{"compound": "Ru₂Mo₃Cr", "space_group": "R3̄m", "system": "+1.2% equibiaxial strain in (112̄0)", "method": "r²SCAN", "remark": "without LO-TO splitting", "highest optical phonon frequency at Γ [cm-1]": 376}
{"compound": "Zn₅CdS₄Se₂", "space_group": "P3m1", "system": "at 2 GPa", "method": "r²SCAN", "remark": "without LO-TO splitting", "highest optical phonon frequency at Γ [cm-1]": 353}
{"compound": "LiPd₇", "space_group": "Fm3̄m", "method": "r²SCAN", "remark": "without LO-TO splitting", "highest optical phonon frequency at Γ [cm-1]": 323}
{"compound": "Mn4HgSeTe4", "space_group": "I-4", "method": "MACE-MPA-0 (machine-learned potential)", "remark": "not the ground state; without LO-TO splitting", "highest optical phonon frequency at Γ [cm-1]": 185}
{"compound": "B2 iron monosilicide", "system": "-2% equibiaxial strain in (110)", "method": "r²SCAN", "remark": "without LO-TO splitting", "highest optical phonon frequency at Γ [cm-1]": 402, "measured": "unstrained FeSi (cubic B20, P213): highest zone-centre phonon 436 cm⁻¹ (Raman scattering)"}
{"compound": "Sn₂HfO₆", "space_group": "P3̄1m", "system": "in the HfPt₂O₆ lattice", "method": "PBEsol", "remark": "without LO-TO splitting", "highest optical phonon frequency at Γ [cm-1]": 780}
{"compound": "ZnV₂N", "space_group": "R3̄m", "method": "PBEsol", "remark": "without LO-TO splitting", "highest optical phonon frequency at Γ [cm-1]": 668}
{"compound": "Cu3ScS4", "space_group": "Cmmm", "method": "PET-OMat-S (machine-learned potential)", "remark": "without LO-TO splitting", "highest optical phonon frequency at Γ [cm-1]": 317}
{"compound": "CuMgO₂", "space_group": "Cmme", "system": "+1.5% [010] uniaxial strain", "method": "SevenNet-0 (machine-learned potential)", "remark": "without LO-TO splitting", "highest optical phonon frequency at Γ [cm-1]": 482}
{"compound": "RhLiF₄", "space_group": "Cmmm", "system": "+2.4% [010] uniaxial strain", "method": "PBEsol", "remark": "without LO-TO splitting", "highest optical phonon frequency at Γ [cm-1]": 561}
{"compound": "Sc₂AsBi", "space_group": "P6₃/mmc", "system": "at 1.5 GPa", "method": "PBEsol", "remark": "without LO-TO splitting", "highest optical phonon frequency at Γ [cm-1]": 249}
{"compound": "CuRhIr₂", "space_group": "I4̄m2", "method": "PBEsol", "remark": "without LO-TO splitting", "highest optical phonon frequency at Γ [cm-1]": 239}
{"compound": "ZnCd₄S₅", "space_group": "R3m", "method": "SevenNet-l3i5+D3(BJ) (machine-learned potential)", "remark": "without LO-TO splitting", "highest optical phonon frequency at Γ [cm-1]": 315}
{"compound": "titanium disulphide", "space_group": "I4/m", "method": "PBEsol", "remark": "without LO-TO splitting", "highest optical phonon frequency at Γ [cm-1]": 417}
{"compound": "CuHg2GaS4", "space_group": "I-4", "method": "PET-OMAD-S (machine-learned potential)", "remark": "without LO-TO splitting", "highest optical phonon frequency at Γ [cm-1]": 333}
{"compound": "Hg₃NI₃", "space_group": "Pm", "method": "HSE06", "remark": "without LO-TO splitting", "highest optical phonon frequency at Γ [cm-1]": 546}
{"compound": "Ir₄PtNb", "space_group": "F4̄3m", "method": "PBEsol", "remark": "without LO-TO splitting", "highest optical phonon frequency at Γ [cm-1]": 312}
{"compound": "KRb₄H₅", "space_group": "R3̄m", "method": "LDA", "remark": "without LO-TO splitting", "highest optical phonon frequency at Γ [cm-1]": 749}
{"compound": "Al₂Ga₃N₄P", "space_group": "Cm", "method": "PET-OMat-S (machine-learned potential)", "remark": "without LO-TO splitting", "highest optical phonon frequency at Γ [cm-1]": 658}
{"compound": "RbLiCdO2", "space_group": "C2/m", "system": "+3% biaxial strain in the (001) plane, other dimensions held", "method": "PBEsol", "remark": "without LO-TO splitting", "highest optical phonon frequency at Γ [cm-1]": 468}
{"compound": "Y₃SbS₂", "space_group": "Immm", "method": "HSE06", "remark": "without LO-TO splitting", "highest optical phonon frequency at Γ [cm-1]": 272}
{"compound": "KScC2O6", "space_group": "R-3", "method": "PBEsol", "remark": "without LO-TO splitting", "highest optical phonon frequency at Γ [cm-1]": 1410}
{"compound": "Ga₂SrS₂Se₂", "space_group": "Cccm", "method": "HSE12", "remark": "without LO-TO splitting", "highest optical phonon frequency at Γ [cm-1]": 386}
{"compound": "CaAlNi4", "space_group": "F-43m", "method": "PET-OMat-S (machine-learned potential)", "remark": "without LO-TO splitting", "highest optical phonon frequency at Γ [cm-1]": 321}
{"compound": "Sc₂S₂Te", "space_group": "Immm", "method": "r²SCAN", "remark": "without LO-TO splitting", "highest optical phonon frequency at Γ [cm-1]": 330}
{"compound": "bismuth sulphide", "space_group": "R3̄c", "system": "+1.6% [0001] uniaxial strain", "method": "SOGGA", "remark": "without LO-TO splitting", "highest optical phonon frequency at Γ [cm-1]": 286}
{"compound": "akimotoite (MgSiO3)", "space_group": "R-3", "system": "+6.75% shear strain between [11-20] and [0001]", "method": "MACE-MPA-0 (machine-learned potential)", "remark": "without LO-TO splitting", "highest optical phonon frequency at Γ [cm-1]": 789, "measured": "unstrained MgSiO3 (R-3): highest zone-centre phonon 802 cm⁻¹ (powder, 293 K, Raman spectroscopy)"}
{"compound": "AuNb₇", "space_group": "P4/mmm", "system": "at 8 GPa", "method": "PBEsol", "remark": "without LO-TO splitting", "highest optical phonon frequency at Γ [cm-1]": 260}
{"compound": "CuNb₂", "space_group": "I4/mcm", "method": "HSE06", "remark": "without LO-TO splitting", "highest optical phonon frequency at Γ [cm-1]": 316}
{"compound": "InBN₂", "space_group": "P4̄m2", "method": "r²SCAN", "remark": "without LO-TO splitting", "highest optical phonon frequency at Γ [cm-1]": 893}
{"compound": "Cs2KRbPt2C4", "space_group": "Cm", "system": "-3% biaxial strain in the (010) plane, other dimensions held", "method": "HSE06", "remark": "without LO-TO splitting", "highest optical phonon frequency at Γ [cm-1]": 1993}
{"compound": "Pb₃MgO₄", "space_group": "P4̄3m", "method": "PBEsol+D3", "remark": "without LO-TO splitting", "highest optical phonon frequency at Γ [cm-1]": 443}